Computed values

At the vdW-DF2 level, HfW2S8 (space group #164) shows a lowest optical phonon at the zone centre (negative if imaginary) of -41.82 cm⁻¹.
According to DFT (PBEsol), CsBe4P3 (space group P4/mmm) has a lowest optical phonon at the zone centre (negative if imaginary) of 73.88 cm⁻¹.
At the PET-OMAD-S (machine-learned potential) level, Pb3HgSe4 (space group P1) shows a lowest optical phonon at the zone centre (negative if imaginary) of 11.85 cm⁻¹.
According to PET-OMat-S (machine-learned potential), CrPt3As2 (space group #72) (remark: not the ground state) has a lowest optical phonon at the zone centre (negative if imaginary) of -27.78 cm⁻¹.
At the DFT (PBEsol) level, VCr5 (space group #65) shows a lowest optical phonon at the zone centre (negative if imaginary) of 186.8 cm⁻¹.
At the MACE-MPA-0 (machine-learned potential) level, YTiNO2 (space group #24) shows a lowest optical phonon at the zone centre (negative if imaginary) of 37.24 cm⁻¹.
At the MACE-MPA-0 (machine-learned potential) level, Pd4Ag5 (space group Immm) shows a lowest optical phonon at the zone centre (negative if imaginary) of 62.83 cm⁻¹.
According to MACE-MPA-0 (machine-learned potential), ZrRuSi4C6 (space group #25) has a lowest optical phonon at the zone centre (negative if imaginary) of 55.22 cm⁻¹.
At the PET-MAD-S 1.6 (machine-learned potential) level, Mg2HgSe3 (space group #12) shows a lowest optical phonon at the zone centre (negative if imaginary) of -41.61 cm⁻¹.
At the SevenNet-l3i5+D3(BJ) (machine-learned potential) level, C8H20AsLiO4 (space group #15) (pressure: 6 GPa) shows a lowest optical phonon at the zone centre (negative if imaginary) of 33.44 cm⁻¹.
According to rVV10, CO2 (space group Cmce) (at 0.5 GPa) has a lowest optical phonon at the zone centre (negative if imaginary) of 61.90 cm⁻¹.
According to PET-MAD-S 1.6 (machine-learned potential), Mg4Zn3CdSe8 (space group #5) has a lowest optical phonon at the zone centre (negative if imaginary) of 48.87 cm⁻¹.
According to MACE-MPA-0 (machine-learned potential), CsNaCd2P2 (space group P4mm) has a lowest optical phonon at the zone centre (negative if imaginary) of 43.45 cm⁻¹.
At the DFT (PBEsol) level, SrNiCl6 (space group #148) shows a lowest optical phonon at the zone centre (negative if imaginary) of 67.94 cm⁻¹.
According to PET-MAD-S 1.6 (machine-learned potential), Ir4In3Sn3 (space group #10) has a lowest optical phonon at the zone centre (negative if imaginary) of 64.49 cm⁻¹.
According to SevenNet-0 (machine-learned potential), SrCd2As2 (space group #164) (+1.6% [0001] uniaxial strain) has a lowest optical phonon at the zone centre (negative if imaginary) of 51.45 cm⁻¹.
According to PET-OMat-S (machine-learned potential), Y2HfCu6 (space group P6/mmm) has a lowest optical phonon at the zone centre (negative if imaginary) of 67.87 cm⁻¹.
At the DFT (PBEsol) level, CaPb3 (space group #221) (-2% (001) biaxial strain) shows a lowest optical phonon at the zone centre (negative if imaginary) of 40.22 cm⁻¹.
According to DFT (r2SCAN), Rb2AgP (space group #63) has a lowest optical phonon at the zone centre (negative if imaginary) of 52.38 cm⁻¹.
At the MACE-MPA-0 (machine-learned potential) level, TiTe5 (space group #65) shows a lowest optical phonon at the zone centre (negative if imaginary) of -40.83 cm⁻¹.
According to PET-OMAD-S (machine-learned potential), Ba2NiPtSe6 (space group #164) has a lowest optical phonon at the zone centre (negative if imaginary) of 16.53 cm⁻¹.
According to DFT (PBEsol), tetragonal barium titanate (+2.4% [110] uniaxial strain) has a lowest optical phonon at the zone centre (negative if imaginary) of -194.9 cm⁻¹, a mean electronic relative permittivity of 6.430 and a long-wavelength refractive index (mean over directions) of 2.536. Measurements on unstrained BaTiO3 (perovskite, P4mm) find a refractive index of 2.4. Measurements on unstrained BaTiO3 (tetragonal perovskite, P4mm) find an electronic permittivity of 5.3 (single crystal, ellipsometry).
According to DFT (PBEsol), Pt2Ga2Sn (space group #164) has a lowest optical phonon at the zone centre (negative if imaginary) of 55.79 cm⁻¹.
According to DFT (LDA), silicon (space group #12) (+3.6% (010) biaxial strain, out-of-plane dimension fixed) has a lowest optical phonon at the zone centre (negative if imaginary) of 100.6 cm⁻¹.